DFT results

When the (11-20) surface of Ru2Ni3Cu2 (space group R3m) (3.9 Å film) is calculated with DFT (r2SCAN), the net magnetization is 0.5 μB/atom.
When Z-phase TaCrN (space group P4/nmm, #129) is calculated with DFT (r2SCAN), the bulk elastic modulus is 320 GPa.
When the (111) surface of PdIn2 (space group Fm-3m) (18.3 Å film) is calculated with r²SCAN+D3(BJ), the E_surf is 1.1 J m-2.
When tetragonal ordered Zr0.5Ti0.5O2 (space group P-42_1m, #113) is calculated with hybrid DFT (HSE06) (remark: doubtful: it includes the strain energy of another functional's geometry), the E_form is -3.4 eV/atom. In the lab, ZrTiO4 (orthorhombic alpha-PbO2 type, disordered, Pbcn) shows a formation enthalpy of -2015 kJ/mol (powder, 298 K, oxide-melt solution calorimetry with tabulated oxide enthalpies).
We ran r²SCAN+rVV10 on monoclinic V2Ti2O7 (space group C2/m, #12) and found that its maximum site-projected spin moment is 1.626 μB.
When a niobium-for-vanadium substitution in tetragonal TiVMo6 (space group P4/mmm, #123) (1 out of 4) is calculated with DFT-PBEsol, the substitution energy is 0.1 eV.
When the (100) surface of Mn2Fe (space group C2/m) (4.3 Å film) is calculated with hybrid DFT (HSE06) (remark: doubtful: it includes the strain energy of another functional's geometry), the E_surf is 3.5 J m-2.
When monoclinic Y6Si2CI6 (space group C2/m, #12) is calculated with DFT (LDA), the E_form is -1.4 eV/atom.
We ran DFT-PBEsol on monoclinic distrontium diphosphate(110) (space group C2/m, #12) (t_film = 5.7 Å) and found that its ionization potential (IP) is 5.4 eV.
When cubic PtPdCu2 (space group Fm-3m, #225) is calculated with DFT (r2SCAN), the unit-cell parameter a is 5.972 Å, the D_calc is 13.37 g/cc, the average distance from each atom to its closest neighbor is 2.586 Å and the minimum interatomic distance is 2.586 Å.
We ran DFT (r2SCAN) on a neutral missing magnesium atom (site 2 of 3) in tetragonal Mg5Zn (space group P4/mmm, #123) (periodic cell with 54 atoms) and found that its electronic DOS in a window of about ±0.4 eV centered on the Fermi energy is 0.392 states/eV per atom.
We ran DFT (r2SCAN) on tetragonal TiIr8(110) (space group I4/mmm, #139) (t_film = 11.5 Å) and found that its WF is 5.3 eV.